First-principles data

In the lab, AlN (P63mc) shows an electron affinity of 1.9 eV. Calculations on an AlN(112̄0) slab (film 7.8 angstroms in thickness) with PBE0@PBE yield an electron affinity χ of 2.31 eV.
With PBE0@PBE, we obtain for a sheet of In5GaSe6 (remark: doubtful) a valence band maximum below the vacuum level of 6.72 eV.
Calculations on an Al-for-Sn substitution in half-Heusler HfNiSn (substituted fraction x = 1/8) with DFT-LDA yield a ΔE_sub of 0.94 eV.
Calculations on Sn₃GeTeSe₃ in Cm, no. 8 with GGA-PBEsol yield a volume per atom of 26.8 A^3/atom.
Calculations on the (010) surface of Ta2VC3 in Immm (4.4 Å film) with GGA-PBE (remark: doubtful: it includes the strain energy of another functional's geometry) yield a surface energy per unit area of 1.64 J m-2.
With GGA-PBE, we obtain for TiSiO₄ in Cmmm, no. 65 a formation energy per atom of -2.78 eV per atom.
With PET-OMat-S (machine-learned potential), we obtain for a MnCo(110) slab in Pm3̄m, no. 221 (film 4.0 angstroms in thickness) a surface energy per unit area of 2.50 J m-2.
With GGA-PBE, we obtain for a NaCl(110) slab (film 8.1 angstroms in thickness) a nearest-neighbor distance averaged over all atoms of 2.728 Å, a z_max − z_min of the slab's atomic positions of 6.087 Å and a smallest interatomic separation of 2.706 Å.
Calculations on an O-for-B substitution in AlB2-type HfB₂ (substituted fraction x = 1/16) with MACE-MPA-0 (machine-learned potential) yield a ΔE_sub of 0.55 eV.
Calculations on Nb₂S₂SeTe in P3m1, no. 156 with GGA-PBE (remark: doubtful) yield an electronic density of states near the Fermi level (within about 0.4 eV) of 0.785 states/eV per atom.
Calculations on a Ga₂AlSb₃(100) slab in Imm2, no. 44 (film 4.4 angstroms in thickness) with GGA-PBE yield a valence band maximum below the vacuum level of 4.92 eV.
Experiment gives CdZnSe2 (alloy, F-43m) a band gap of 2.1 eV (experimental value quoted from Adachi's 2009 compilation). With HSE06@PBE, we obtain for CdZnSe₂ in P3m1, no. 156 a calculated smallest direct gap of 1.621 eV.
With GGA-PBE, we obtain for TiNb₃Al₂C₂ in P3m1, no. 156 an electronic density of states near the Fermi level (within about 0.4 eV) of 0.373 states/eV per atom.
Calculations on a neutral H interstitial in Sn2Ge5Si5 in Pm (24-atom cell, from the pure elements) with GGA-PBEsol (remark: doubtful) yield an energy of formation of 1.17 eV.
Calculations on an YTaO₄(100) slab in P2₁, no. 4 (film 5.1 angstroms in thickness) with GGA-PBEsol yield a surface energy per unit area of 1.15 J m-2.
Calculations on Hf₃Si₃N₈ in Imm2, no. 44 with DFT-LDA yield an electron effective mass of 0.73 m_0.
With DFT-LDA, we obtain for a sheet of ReWS4 in Pm (2 layers) an electronic density of states near the Fermi level (within about 0.2 eV) of 0.457 states/eV per atom.
As measured, InAs (F-43m) has a surface energy of 0.43 J/m² (single crystal, (110) face, indentation). Calculations on a wurtzite InAs(101̄0) slab (film 7.4 angstroms in thickness) with PBEsol+D3 yield a surface energy per unit area of 0.62 J m-2.
With GGA-PBEsol, we obtain for Ba₂ZrNbO₆ in P4/mmm, no. 123 an electronic density of states near the Fermi level (within about 0.4 eV) of 0.196 states/eV per atom.
With GGA-PBE, we obtain for a TaNbCN(112̄0) slab in P3m1, no. 156 (film 7.5 angstroms in thickness) a nearest-neighbor distance averaged over all atoms of 2.138 Å, a z_max − z_min of the slab's atomic positions of 5.811 Å and a smallest interatomic separation of 2.013 Å.
Calculations on the (11-20) surface of VSe in P63/mmc (7.3 Å film) with HSE03 (remark: not the ground state) yield a maximum spin magnetic moment on a single atom of 2.548 μB.
Calculations on a PtPdSi(101̄0) slab in P6̄2m, no. 189 (film 16.7 angstroms in thickness) with GGA-PBEsol yield a nearest-neighbor distance averaged over all atoms of 2.419 Å, a z_max − z_min of the slab's atomic positions of 15.14 Å and a smallest interatomic separation of 2.331 Å.
Calculations on a neutral vacant Mo site (site 1 of 2) in WMo₃S₈ in P6̄m2, no. 187 (48-atom supercell) with DFT-LDA (remark: doubtful: the moment doesn't fit the electron count, so bands are partly filled on this k-mesh) yield a total spin moment ms of the cell of 1.791 μB and a maximum spin magnetic moment on a single atom of 0.234 μB.
Calculations on a neutral vacant O site in Li₂O in Fm3̄m, no. 225 (supercell size: 48 atoms, chemical potential limit: Li-rich) with GGA-PBEsol yield an energy of formation of 1.09 eV.
With GGA-PBE, we obtain for a (10-10) film of NiCdSn₂ (slab thickness of about 7 Å, indexed in the ordered cell, Sn atoms nearest the surface replaced with Pb) an electronic density of states near the Fermi level (within about 0.2 eV) of 0.741 states/eV per atom.
Experimentally, InGaO3 (P63/mmc) has a volume of 11.42 Å³/atom (diffraction). Calculations on InGaO3 in R3c with MACE-MPA-0 (machine-learned potential) yield a volume per atom of 11.4 A^3/atom.
Calculations on the (11-20) surface of In2AlP2As in P3m1 (8.2 Å film) with SCAN yield an electron affinity χ of 3.98 eV.
With PBE+D3(BJ), we obtain for a sheet of GaTeCl in Pnnm, no. 58 (N = 2 layers) a cleaving energy of 0.27 J m-2.
Calculations on a neutral vacant Mg site (site 3 of 3) in Mg₃Zn₅O₈ in Pm, no. 6 (32-atom supercell) with GGA-PBE yield a total spin moment ms of the cell of 1.957 μB and a maximum spin magnetic moment on a single atom of 0.313 μB.
Calculations on an Al₂InGaTe₃Se(010) slab in Immm, no. 71 (film 11.7 angstroms in thickness) with DFT-LDA yield a work function of 4.48 eV.
With PBE+rVV10L, we obtain for ZrSiC₂ in R3m, no. 160 (remark: doubtful: it includes the strain energy of another functional's geometry) a formation energy per atom of 0.01 eV per atom.
With PBE+D3(BJ), we obtain for a sheet of Hf₃TiS₈ in P2/m, no. 10 (N = 2 layers) a nearest-neighbor distance averaged over all atoms of 2.493 Å, a vertical distance between the top and bottom atoms of 8.732 Å and an average spacing between adjacent layers of 5.739 Å.